{"compound": "B4Fe3Ni", "space_group": "Imm2, #44", "system": "-1.2% biaxial strain in the (010) plane", "method": "PBEsol", "longest distance from Ni to its first shell of neighbours [Å]": 2.124, "strain normal to the (010) plane [%]": 1.262}
{"compound": "fluorite-type strontium dichloride", "space_group": "Fm-3m, #225", "system": "+1% biaxial strain in the (001) plane", "method": "HSE06+D3(BJ)-ATM", "calculated band gap [eV]": 6.61, "expt.": "unstrained SrCl2 (Fm-3m): band gap = 7.5 eV"}
{"compound": "PtS2", "space_group": "P-3m1", "system": "+2% uniaxial strain along [1-100]", "method": "GFN1-xTB (tight binding)", "remark": "doubtful: the gap is so narrow that the bands may be crossed or inverted", "calculated smallest direct gap [eV]": 0.566}
{"compound": "LiMg", "space_group": "P-6m2, #187", "system": "+1.5% biaxial strain in the (10-10) plane", "method": "PBE", "lattice constant c [Å]": 5.142, "density [g/cm³]": 1.207, "mean distance to the nearest neighbour [Å]": 3.082, "shortest distance from Li to its first shell of neighbours [Å]": 3.082, "longest distance from Li to its first shell of neighbours [Å]": 3.179, "strain normal to the (10-10) plane [%]": -1.896}
{"compound": "GeS5Se3Sn3", "space_group": "Pm, #6", "method": "PBE+D3(BJ)", "hole mass (harmonic mean over directions) [m_e]": 0.639}
{"compound": "Hf5N6Zr", "space_group": "P-6m2, #187", "method": "LAK", "volume [Å³ per atom]": 11.9}
{"compound": "Ge2SbScTe5", "space_group": "P3m1", "method": "rVV10", "density [g/cm³]": 5.747, "mean distance to the nearest neighbour [Å]": 2.964, "lattice constant a [Å]": 4.285, "lattice constant c [Å]": 17.26, "mean distance from the Sc site to its 6 nearest neighbours [Å]": 2.982}
{"compound": "La3O8SrV", "space_group": "Cmcm, #63", "method": "PBE+U", "largest spin moment on one atom [μB]": 0.000}
{"compound": "orthorhombic PtSi", "space_group": "Pnma", "system": "+1.5% uniaxial strain along [100]", "method": "PBEsol", "lattice constant a [Å]": 5.669, "lattice constant b [Å]": 3.586, "lattice constant c [Å]": 5.894, "density [g/cm³]": 12.37, "mean distance to the nearest neighbour [Å]": 2.430, "shortest distance from Si to its first shell of neighbours [Å]": 2.430, "expt.": "PtSi (oP8, Pnma): a = 5.93 Å (on the paper's own axes); unstrained PtSi (orthorhombic, Pnma): density = 12.4 g/cm³ (298 K)"}
{"compound": "M'-type yttrium orthotantalate", "system": "-0.75% biaxial strain in the (001) plane", "method": "PBEsol", "lattice constant a [Å]": 5.066, "lattice constant b [Å]": 5.381, "lattice constant c [Å]": 5.313, "density [g/cm³]": 7.706, "mean distance to the nearest neighbour [Å]": 1.975, "shortest distance from Ta to its first shell of neighbours [Å]": 1.872, "expt.": "YTaO4 (M' monoclinic, P2/c): density = 7.55 g/cm³ (lightly doped phosphor); YTaO4 (P2/c): a = 5.109, c = 5.296 Å (powder, synchrotron X-ray diffraction, on the paper's own axes)"}
{"compound": "AgGeLiS3", "space_group": "P2_1, #4", "method": "PET-MAD-S 1.6 (machine-learned potential)", "volume [Å³ per atom]": 21.4}
{"compound": "MoRh", "space_group": "R-3m", "system": "+2% biaxial strain in the (0001) plane, other dimensions held", "method": "PBEsol", "mean distance to the nearest neighbour [Å]": 2.753, "shortest distance from Rh to its first shell of neighbours [Å]": 2.753, "longest distance from Rh to its first shell of neighbours [Å]": 2.776}
{"compound": "CoCuTi2", "space_group": "P4/mmm, #123", "method": "PET-OMat-S (machine-learned potential)", "elastic constant C44 [GPa]": 37.59}
{"compound": "thiospinel MnS4Sc2", "method": "AM05+U", "magnetic moment [μB per atom]": 0.71}
{"compound": "Ag5Cu2Sn5", "space_group": "P3m1, #156", "method": "rev-vdW-DF2", "density [g/cm³]": 8.560, "mean distance to the nearest neighbour [Å]": 2.869, "lattice constant a [Å]": 3.174, "lattice constant c [Å]": 28.02, "mean distance from the Sn site to its first shell of neighbours [Å]": 3.149}
{"compound": "BiGeS4Sb", "space_group": "I-4m2, #119", "method": "PW91", "volume [Å³ per atom]": 25.1}
{"compound": "zincblende zinc monoxide", "system": "+3% biaxial strain in the (111) plane", "method": "BLYP", "hole mass (harmonic mean over directions) [m_e]": 0.406, "energy relative to the unstrained cell [meV/atom]": 14.63, "mean in-plane stress, positive in tension [GPa]": 6.552, "expt.": "unstrained ZnO (P63mc): hole mass = 0.59 m_e (overall value)"}
{"compound": "sphalerite zinc monoselenide", "method": "LDA", "bulk modulus [GPa]": 68, "expt.": "bulk modulus = 59.5 GPa"}
{"compound": "titanium monosilicide", "space_group": "Cmmm, #65", "method": "optB88-vdW", "formation energy [eV per atom]": -0.48, "expt.": "TiSi (orthorhombic, Pnma): formation enthalpy = -39.2 kcal/mol, or -0.85 eV/atom"}
{"compound": "monoclinic Bi2Rh", "system": "+1.5% biaxial strain in the (001) plane", "method": "SevenNet-0 (machine-learned potential)", "volume [Å³ per atom]": 25.6, "expt.": "unstrained Bi2Rh (P21/c): volume = 24.14 Å³/atom (diffraction)"}
{"compound": "Fe5Co3Ni2", "space_group": "P4/mmm", "method": "PET-OMat-S (machine-learned potential)", "bulk modulus [GPa]": 161}
{"compound": "NaLi2H3", "space_group": "P-3m1", "method": "PBEsol", "lattice constant a [Å]": 3.026, "lattice constant c [Å]": 7.427, "density [g/cm³]": 1.125, "mean distance to the nearest neighbour [Å]": 2.110, "shortest distance from Li to its first shell of neighbours [Å]": 2.075, "longest distance from Li to its first shell of neighbours [Å]": 2.081}
{"compound": "O8Ti3Zr", "space_group": "Cm, #8", "system": "at 20 GPa", "method": "PBE", "remark": "doubtful", "electron effective mass [electron masses]": 2.19}
{"compound": "BiNPb3", "space_group": "Pm-3m, #221", "method": "PBEsol", "calculated band gap [eV]": 0.00}